Computed values

Calculations on tetragonal Co3Ni2Si10 (I4/mmm) with LAK yield a DOS near EF (about ±0.4 eV) of 0.195 states/eV per atom. Calculations on an atomically thin sheet of PbBr2 (lead bromide) (biaxially strained in plane by +1.2%) with HSE06@PBE yield a VBM depth below vacuum of 7.48 eV. Calculations on rhombohedral SrSc2TiO6 (R32) with DFT-PBEsol yield a mass density of 4.283 g cm⁻³, a nearest-neighbor distance averaged over all atoms of 1.961 angstrom, a cell length a of 5.541 angstrom, a c of 14.06 angstrom and a mean Sc-site bond distance (CN = 6) of 2.110 angstrom. With PET-OMat-S (machine-learned potential), we obtain for trigonal Pb3Ge5 (P3m1) (remark: doubtful: it relaxed to a cell whose proportions differ from the given one's by over 8%) a softest optical mode frequency at q = 0 (negative if unstable) of 27.30 cm-1. Calculations on monoclinic NaCrO2 (sodium chromite) (C2/m) with RPBE yield a net spin moment of 0.00 μB/atom. With DFT-r2SCAN, we obtain for trigonal La2YAl3O9 (P-3m1) (under uniaxial strain of +1.6% in the [11-20] direction) a computed lowest direct band-gap energy E_dir of 3.872 eV. With DFT-r2SCAN, we obtain for trigonal HfNb2CN2 (P3m1) ((11-20) in-plane biaxial strain of -2%) a (11-20) out-of-plane strain of 1.577 %. Calculations on rhombohedral TaNbP2 (R-3m) with MACE-MPA-0 (machine-learned potential) (remark: without LO-TO splitting) yield an ω_max(Γ) of 365 cm-1. With rSCAN, we obtain for rock-salt silver chloride a CBM effective mass of 0.28 m₀. In experiments on it, the electron mass is 0.302 m_e. With PBE+D3, we obtain for rhombohedral SnGe (R3m) ((0001) in-plane biaxial strain of -0.8%) a DOS near EF (about ±0.2 eV) of 0.111 states/eV per atom, an energy difference ΔE with respect to the unstrained lattice of 1.059 meV atom⁻¹ and a mean biaxial stress (tension positive) of -0.708 GPa. Calculations on titanium dioxide (anatase) with GW (G0W0 from PBE) yield a computed bandgap of 3.52 eV. In the lab, it shows a band gap of 3.3 eV (anatase, powder, UV-vis diffuse reflectance). Calculations on rhombohedral In4NAs3 (R3m) (+2.4% (10-10) biaxial strain, out-of-plane dimension fixed) with DFT (LDA) yield a DOS near EF (about ±0.2 eV) of 0.118 states/eV per atom and a mean biaxial stress (tension positive) of 3.427 GPa. Calculations on hexagonal BaZrSe3 (P63/mmc) with DFT-PBE yield an atomic volume of 29.0 Å³ per atom. With DFT-PBEsol, we obtain for rhombohedral LiNO3 (lithium nitrate) (R-3c) (under uniaxial strain of +1% in the [11-20] direction) a cell length a of 4.691 angstrom, a c of 14.87 angstrom, a mass density of 2.410 g cm⁻³, a nearest-neighbor distance averaged over all atoms of 1.434 angstrom, a shortest Li–neighbor distance in the first coordination shell of 2.126 angstrom and a maximum distance from Li to its first-shell neighbors of 2.151 angstrom. Experimentally, unstrained LiNO3 (R-3c) has a density of 2.38 g/cm³ (298 K). Experimentally, unstrained LiNO3 (calcite type (NaNO3 structure), hexagonal cell, R-3c) has a = 4.692, c = 15.206 Å (293 K). With EAM (force field), we obtain for TiNi (P4/nmm) (at 7.5 GPa) (remark: doubtful: it relaxed to a cell whose proportions differ from the given one's by over 8%) an atomic volume of 13.5 Å³ per atom. In experiments on TiNi (P21/m) at ambient pressure, the volume is 13.69 Å³/atom (diffraction). With DFT-r2SCAN, we obtain for an atomically thin sheet of In6TeS2Se3 (remark: doubtful) a VBM depth below vacuum of 6.14 eV. With DFT (LDA), we obtain for GaAlAsSb (R3m) (+2% uniaxial strain along [0001], other dimensions held) an energy difference ΔE with respect to the unstrained lattice of 3.681 meV atom⁻¹ and a σ (uniaxial, tension positive) of 2.438 GPa. Calculations on PdAu3Sn (P3m1) (-2.25% biaxial strain in the (0001) plane, other dimensions held) with DFT-PBE yield a DOS near EF (about ±0.2 eV) of 0.427 states/eV per atom, an energy difference ΔE with respect to the unstrained lattice of 16.84 meV atom⁻¹ and a mean biaxial stress (tension positive) of -6.116 GPa. With PET-OMat-S (machine-learned potential), we obtain for Ba4HgSnS6 (P-3m1) an elastic stiffness c11 of -7.65 GPa, an elastic stiffness c12 of 110.5 GPa, an elastic stiffness c13 of 33.04 GPa, an elastic stiffness c33 of 61.45 GPa and an elastic stiffness c44 of -26.01 GPa. With GFN1-xTB (tight binding), we obtain for trigonal NbSi3C4 (P3m1) an incompressibility of 171 GPa. With DFT-r2SCAN, we obtain for cubic Sr2PbZrO6 (Fm-3m) (under an applied pressure of 5 GPa) a cell length a of 8.289 angstrom, a mass density of 6.643 g cm⁻³, a nearest-neighbor distance averaged over all atoms of 2.226 angstrom, a shortest Pb–neighbor distance in the first coordination shell of 2.102 angstrom, a maximum distance from Pb to its first-shell neighbors of 2.102 angstrom and a volumetric change of -3.069 %. Calculations on hexagonal Hf6MoGa2 (P-62m) with DFT-PBEsol yield an E_form of -0.25 eV/atom. With DFT (LDA), we obtain for hexagonal WReS4 (P-6m2) an atomic volume of 16.6 Å³ per atom. With GW (G0W0 from PBEsol), we obtain for hexagonal MoN2 (molybdenum dinitride) (P63/mmc) a computed lowest direct band-gap energy E_dir of 1.683 eV. With PET-OMat-S (machine-learned potential), we obtain for rhombohedral AgNiAsCl (R3m) a Voigt–Reuss–Hill shear modulus of 13.12 GPa, an isotropic Young's modulus in the Voigt–Reuss–Hill (VRH) scheme of 36.72 GPa, an elastic stiffness c11 of 71.41 GPa, an elastic stiffness c12 of 45.51 GPa, an elastic stiffness c13 of 54.37 GPa and an elastic stiffness c33 of 121.9 GPa. With Tersoff (force field), we obtain for 24R-silicon carbide (+1.5% strain along the [0001] axis, no transverse cell relaxation) an energy difference ΔE with respect to the unstrained lattice of 3.607 meV atom⁻¹ and a σ (uniaxial, tension positive) of 7.761 GPa. With HSE06@PBE, we obtain for trigonal InGaPAs (P3m1) (under uniaxial strain of -2% in the [0001] direction) a computed bandgap of 0.87 eV. With DFT-PBE, we obtain for KLaCrO4 (I4mm) a highest spin magnetic moment among all atomic sites of 1.570 Bohr magnetons. With DFT (LDA), we obtain for orthorhombic Sc5In2N7 (Immm) (Immm chemical order, 29% hetero-pairs) (remark: doubtful: it includes the strain energy of another functional's geometry) a ΔE relative to the Immm ordered structure (48% unlike pairs) of -13.00 meV atom⁻¹. With PBE+D3(BJ), we obtain for TaS2 (P63/mmc) (on the lattice of TaSe2) (remark: without LO-TO splitting) an ω_max(Γ) of 381 cm-1. Experiment gives unstrained TaS2 (2H, P63/mmc) a highest zone-centre phonon of 400 cm⁻¹ (Raman spectroscopy). Calculations on rhombohedral CsHgAs3O6 (R3) ((0001) in-plane biaxial strain of -1%) with DFT-r2SCAN yield a cell length a of 9.704 angstrom, a c of 7.992 angstrom, a mass density of 5.001 g cm⁻³, a nearest-neighbor distance averaged over all atoms of 1.905 angstrom, a shortest O–neighbor distance in the first coordination shell of 1.679 angstrom and a maximum distance from O to its first-shell neighbors of 1.823 angstrom. Calculations on zinc-blende indium phosphide (under uniaxial strain of +1% in the [111] direction) with PET-MAD-S 1.6+D3(BJ) (machine-learned potential) yield a softest optical mode frequency at q = 0 (negative if unstable) of 293.4 cm-1.